Simulation summary

Task: estimate the HSE result for Ca2AuPd [P4/mmm].
Answer: ΘD (elastic) 222.1 K

Task: estimate the r²SCAN result for NaLiCdTiO4 [I-4] ((001) biaxial strain, ε = +1.5%).
Answer: mean atomic volume 13 Å3/atom

Task: estimate the mBJ result for ordered NaLi2P0.5Sb0.5 [Pmm2].
Answer: computed Eg^dir 1.378 eV

Task: estimate the HSE result for antiperovskite potassium auride oxide.
Answer: computed energy band gap 1.5 eV

Task: estimate the r²SCAN result for spinel cadmium indium oxide ((110) biaxial strain, ε = +2%).
Answer: εs 11

Q: What does HSE give for T′-lanthanum copper oxide ((110) biaxial strain, ε = +1%)?
A: The lowest zone-center optical phonon frequency (negative if imaginary) is 114.6 cm⁻¹.

Q: What does GGA-PBEsol give for BaAu2SnTe4 [I222]?
A: The mean atomic volume is 33 Å3/atom.

Task: estimate the M06-HF result for tetradymite (Bi2Te2S) [R-3m] (+1.12% shear, axes [1-100] and [0001]).
Answer: computed energy band gap 5.2 eV
Experiment gives unstrained Bi2Te2S (R-3m) a band gap of 0.22 eV (polycrystal, from the Seebeck coefficient against temperature).

Q: What does HSE give for Mg4Hg2Te5S [P1]?
A: The maximum phonon frequency at Γ (simulation cell) is 319.7 cm⁻¹ and the mixing enthalpy with respect to Cc Mg2HgTe3 and Cc Mg2HgS3 is 30.39 meV atom⁻¹.

Task: estimate the LDA result for 2Ha-tantalum(IV) selenide (+2.25% shear, axes [1-100] and [0001]).
Answer: DOS within ~0.2 eV of EF 0.835 states/eV per atom, strain energy 0.246 meV atom⁻¹ and τ 0.159 GPa

Q: What does PET-OMAD-S (machine-learned potential) give for Ti3CoIr2Al6 [Cmmm] (at p = 10 GPa)?
A: The mean atomic volume is 13 Å3/atom.

Q: What does PET-OMat-S (machine-learned potential) give for Al5N2P3 [R3m] (keeping the Al5N2As3 lattice) (remark: without LO-TO splitting)?
A: The maximum zone-center phonon frequency (no LO-TO splitting) is 637 cm⁻¹.